Calculated properties

Calculations on α-quartz SiO2 with DFT (PBE) yield a lattice constant a of 5.025 Å, a lattice constant c of 5.519 Å, a density of 2.480 g/cm³, a mean distance to the nearest neighbour of 1.636 Å, a shortest distance from O to its first shell of neighbours of 1.636 Å and a longest distance from O to its first shell of neighbours of 1.639 Å. Measurements on it find a = 4.916, c = 5.409 Å (diffraction) and a density of 2.65 g/cm³ (β-quartz (low-temperature, trigonal), 298 K). Calculations on t-LaNbO4 (-3% isotropic strain within the (001) plane) with DFT (PBEsol) yield a volume of 13 Å³ per atom. In experiments on unstrained LaNbO4 (C2/c), the volume is 13.85 Å³/atom (diffraction). Calculations on Li2Ni3SbO8 (#166) (+3% isotropic strain within the (0001) plane) with DFT (PBEsol) yield a lattice constant a of 5.954 Å, a lattice constant c of 14.31 Å, a density of 4.985 g/cm³, a mean distance to the nearest neighbour of 1.976 Å, a shortest distance from Sb to its first shell of neighbours of 2.007 Å and a longest distance from Sb to its first shell of neighbours of 2.007 Å. With MACE-MPA-0 (machine-learned potential), we obtain for Ba2LaNbO6 (Amm2) a volume of 18 Å³ per atom. As measured, Ba2LaNbO6 (C2/m) has a volume of 16.10 Å³/atom (diffraction). With r2SCAN meta-GGA, we obtain for elpasolite-type Cs2KAgF6 a formation energy of -2.3 eV per atom. With MS2, we obtain for bcc Ni a calculated band gap of 0.0 eV. When Ni (Fm-3m) is measured, the band gap is 0 eV (a metal, no gap). Calculations on IrNiGe2 (#31) (-2% isotropic strain within the (001) plane) with DFT (PBEsol) yield a lattice constant a of 3.511 Å, a lattice constant b of 5.225 Å, a lattice constant c of 6.187 Å, a density of 11.59 g/cm³, a mean distance to the nearest neighbour of 2.396 Å and a shortest distance from Ge to its first shell of neighbours of 2.391 Å. Calculations on CoNi (#123) (+1.5% isotropic strain within the (001) plane) with DFT (PBEsol) yield a lattice constant a of 2.480 Å, a lattice constant c of 10.23 Å, a density of 9.311 g/cm³, a mean distance to the nearest neighbour of 2.443 Å, a shortest distance from Ni to its first shell of neighbours of 2.444 Å and a longest distance from Ni to its first shell of neighbours of 2.480 Å. With DFT (PBEsol), we obtain for Co7Cu3 (Amm2) (-1% uniaxial strain along [010]) a density of states within about 0.2 eV of the Fermi level of 0.797 states/eV per atom, a spin polarisation near the Fermi level of -57.32 %, a largest spin moment on one atom of 1.645 μB, an energy relative to the unstrained cell of 1.014 meV/atom and a uniaxial stress, positive in tension of -3.110 GPa. Calculations on TiSi2GeO8 (P-1) (at 12 GPa) with r2SCAN meta-GGA yield a calculated band gap of 2.3 eV. Calculations on GaAlAsSb (R3m) with HSE06@PBE yield a calculated band gap of 0.8 eV. Calculations on ZrTiO4 (R-3m) (at 3 GPa) with DFT (PBEsol) yield a lattice constant a of 3.501 Å, a lattice constant c of 16.73 Å, a density of 5.699 g/cm³, a mean distance to the nearest neighbour of 2.079 Å, a shortest distance from Zr to its first shell of neighbours of 2.158 Å and a longest distance from Zr to its first shell of neighbours of 2.178 Å. In experiments on ZrTiO4 (orthorhombic, Pbcn) at ambient pressure, the density is 5.15 g/cm³ (theoretical density from unit cell). With HSE06@PBE, we obtain for Ruddlesden-Popper Sr2HfO4 a calculated smallest direct gap of 5.662 eV. Calculations on In6SiS (#187) with DFT (PBE) yield a density of states within about 0.2 eV of the Fermi level of 0.418 states/eV per atom. Calculations on HfSiO4 (#115) (20 GPa) with GW (G0W0 from PBE) yield a calculated smallest direct gap of 4.012 eV. Calculations on a 2D slab of GaAsP2 (uniaxial ε = +0.75% along the shortest lattice translation) with WC (remark: doubtful) yield an ionization energy of 5.6 eV. With DFT (PBE), we obtain for Sc5GaN6 (C2/m) (+1.5% shear strain between [001] and [010]) a calculated smallest direct gap of 0.477 eV. Calculations on ordered W0.75Mo0.25Se2 (#25) (-0.75% isotropic strain within the (010) plane) with PBE+D3(BJ) yield a longest distance from Se to its first shell of neighbours of 2.530 Å and a strain normal to the (010) plane of 0.297 %. With DFT-LDA, we obtain for α-SnO (#129) a density of states within about 0.2 eV of the Fermi level of 0.057 states/eV per atom. With PET-OMat-S (machine-learned potential), we obtain for CoBi2FeO6 (C2/m) a volume of 12 Å³ per atom. Calculations on rock-salt HfC (#225) (+1% isotropic strain within the (001) plane) with RPBE (remark: without LO-TO splitting) yield a highest zone-center phonon of 433 cm⁻¹. With DFT (PBE), we obtain for AlNbO4 (#115) (keeping the TiNbO4 lattice) a mean distance to the nearest neighbour of 1.935 Å and a mean distance from the Al site to its 4 nearest neighbours of 1.940 Å. With DFT-LDA, we obtain for Li3Ga (#225) (keeping the Li3Ag lattice) a mean distance to the nearest neighbour of 2.699 Å and a mean distance from the Ga site to its 8 nearest neighbours of 2.699 Å. With r2SCAN meta-GGA, we obtain for a sheet of TiPTe3 (remark: doubtful: it includes the strain energy of another functional's geometry) a formation energy of -0.3 eV per atom. Calculations on ordered LiTa0.5Nb0.5O3 (#146) (uniaxial strain ∥ [0001]: +3.6%) with mBJ yield a calculated band gap of 4.3 eV. Calculations on RuNi (P4/mmm) (+3% shear strain between [001] and [100]) with DFT-LDA yield a density of states within about 0.2 eV of the Fermi level of 1.356 states/eV per atom, a mean Fermi velocity of 3.755 10⁵ m/s, an energy relative to the unstrained cell of 6.772 meV/atom and a shear stress of 6.208 GPa. Calculations on Ta2CrC3 (#71) (+2% isotropic strain within the (001) plane) with revPBE yield a density of states within about 0.2 eV of the Fermi level of 0.321 states/eV per atom, a spin polarisation near the Fermi level of 8.14 % and a largest spin moment on one atom of 2.074 μB. Calculations on Ge4OS3 (#6) (uniaxial strain ∥ [010]: -0.8%) with DFT-LDA yield a calculated band gap of 0.8 eV. With GFN1-xTB (tight binding), we obtain for LiTi2O4 spinel (+1.5% isotropic strain within the (001) plane) a volume of 8 Å³ per atom. As measured, unstrained LiTi2O4 (Fd-3m) has a volume of 10.55 Å³/atom (diffraction). Calculations on C15 ZrZn2 (Fd-3m) with PET-OMat-S (machine-learned potential) yield a longitudinal speed of sound in a polycrystal of 4.906 km/s, a transverse speed of sound in a polycrystal of 2.765 km/s and an elastic Debye temperature of 356.5 K. Experiment gives it a Debye temperature of 327 K (cubic Laves, MgCu2 type, calorimetric, low-temperature heat capacity). With DFT (PBE), we obtain for LiCuF2 (#123) a lattice constant a of 3.286 Å, a lattice constant c of 4.111 Å, a density of 4.058 g/cm³ and a mean distance to the nearest neighbour of 2.056 Å. Calculations on Si4C3Ge (#6) (-1% isotropic strain within the (001) plane) with PET-MAD-S 1.6 (machine-learned potential) yield a volume of 12 Å³ per atom.